First-principles data

Ba$_3$Ga$_4$Si$_2$ (No. 12)
functional: DFT (LDA)
near-Fermi-level density of states (DOS, window half-width ≈ 0.2 eV): 0.503 states/eV per atom

Pb$_3$HgSe$_2$Te$_2$ (No. 38)
functional: WC
computed direct band gap: 0.266 eV

Au$_2$ZnSiS$_3$Se (No. 8)
functional: DFT (PBEsol)
remark: doubtful: it relaxed to a cell whose proportions differ from the given one's by over 8%
absorption index k at 193 nm: 1.821

1T''-vanadium ditelluride
functional: vdW-DF-cx
near-Fermi-level density of states (DOS, window half-width ≈ 0.2 eV): 0.587 states/eV per atom

Ni$_2$In (No. 164)
functional: WC
remark: doubtful: it includes the strain energy of another functional's geometry
ΔE relative to P63/mmc: -25.87 meV/atom

CdZn$_3$Se$_3$Te (No. 160)
functional: DFT (r2SCAN)
mass density: 5.449 g/cm3
mean distance to the closest neighbouring atom: 2.488 Å
unit cell dimension a: 4.165 Å
unit-cell parameter c: 40.97 Å
average distance from the Cd site to its 4 nearest neighbors: 2.667 Å

Zr$_6$TiV$_3$Ag$_2$ (No. 107)
functional: DFT (r2SCAN)
remark: doubtful
near-Fermi-level density of states (DOS, window half-width ≈ 0.4 eV): 0.848 states/eV per atom
spin polarization ratio near the Fermi energy: -18.92 %
maximum atom-resolved spin moment: 2.525 μ_B

ZrCo$_2$Sb$_2$ (No. 164), under 3 GPa pressure
functional: DFT (r2SCAN)
volume: 17.8 Å^3/atom

Cs$_3$NaPd$_2$H$_4$ (No. 38)
functional: DFT (r2SCAN)
remark: doubtful
directional harmonic mean hole mass ⟨1/m$_h$*⟩⁻¹: 1.565 m₀

Sc$_3$BiO (No. 221)
functional: LAK
near-Fermi-level density of states (DOS, window half-width ≈ 0.2 eV): 1.139 states/eV per atom

SrNiGe$_2$ (No. 63)
functional: DFT (r2SCAN)
heat of formation: -0.56 eV per atom

B2 scandium phosphide
functional: hybrid DFT (HSE06)
remark: doubtful: it includes the strain energy of another functional's geometry
heat of formation: -1.01 eV per atom
measured: ScP (Fm-3m): formation enthalpy -343 kJ/mol, or -1.78 eV/atom (298 K, Knudsen effusion at 1767-2209 K)